{"compound": "rhombohedral Cl₂HK", "space_group": "R-3m, rhombohedral", "method": "r2SCAN+D3(BJ)", "computed band gap [eV]": 6.2}
{"compound": "MgPb4Se5", "space_group": "C2/m", "method": "PBE0", "computed band gap [eV]": 1.6}
{"compound": "orthorhombic GeMoNi", "space_group": "Imma, orthorhombic", "method": "HSE06", "computed band gap [eV]": 0.0}
{"compound": "CdI2-type calcium diiodide", "space_group": "P-3m1, trigonal", "method": "HSE06+D3", "computed band gap [eV]": 4.7, "observed": "band gap 6.0 eV"}
{"compound": "tetragonal AlBN₂", "space_group": "P-4m2, tetragonal", "system": "at a pressure of 6 GPa", "method": "DD-RSH-CAM", "computed band gap [eV]": 4.8}
{"compound": "La3Tl2Al", "space_group": "C2/m", "method": "r2SCAN", "computed band gap [eV]": 0.0}
{"compound": "tetragonal osmium(VIII) oxide", "space_group": "I-42m, tetragonal", "system": "at a pressure of 2 GPa", "method": "HSE06+D3", "computed band gap [eV]": 4.4}
{"compound": "Mg2Zn3Te5", "space_group": "I-4m2", "method": "optB86b-vdW", "computed band gap [eV]": 1.4}
{"compound": "orthorhombic GeNiTi", "space_group": "Pnma, orthorhombic", "system": "[010] axis strained uniaxially by +1%", "method": "HSE06", "remark": "doubtful: the k-points may have missed a band edge, or a crossing of bands", "computed band gap [eV]": 0.1}
{"compound": "tetragonal NbRuZr", "space_group": "I4mm, tetragonal", "method": "HSE06", "computed band gap [eV]": 0.0}
{"compound": "rhombohedral O₆ScY₃", "space_group": "R-3, rhombohedral", "method": "HSE06", "computed band gap [eV]": 6.2}
{"compound": "3R-niobium disulphide", "space_group": "R3m, rhombohedral", "system": "-1% equibiaxial strain in (0001)", "method": "optB88-vdW", "computed band gap [eV]": 0.0, "observed": "unstrained NbS2 (P63/mmc): band gap 0 eV (a metal, no gap)"}
{"compound": "SrMgZn2Ge2", "space_group": "P-3m1", "system": "-0.8% biaxial strain in the (0001) plane", "method": "HSE06", "computed band gap [eV]": 0.0}
{"compound": "hexagonal Hf₂N₂Se", "space_group": "P6₃/mmc, hexagonal", "method": "r2SCAN+rVV10", "computed band gap [eV]": 0.9}
{"compound": "trigonal BaO₈Ta₂Ti", "space_group": "P-3m1, trigonal", "method": "DD-r2SCANH", "computed band gap [eV]": 5.9}
{"compound": "orthorhombic AlB₂N₃", "space_group": "Cmc2₁, orthorhombic", "system": "at a pressure of 12 GPa", "method": "evGW0@PBEsol", "computed band gap [eV]": 6.1}